Simulation summary

- β-GaAlO3 [C2/m], +1.5% uniaxial strain along [010]: PBEsol computed direct band gap 3.008 eV; vs measured: GaAlO3 (alloy, R-3c): band gap = 6.45 eV (film, XPS energy-loss onset)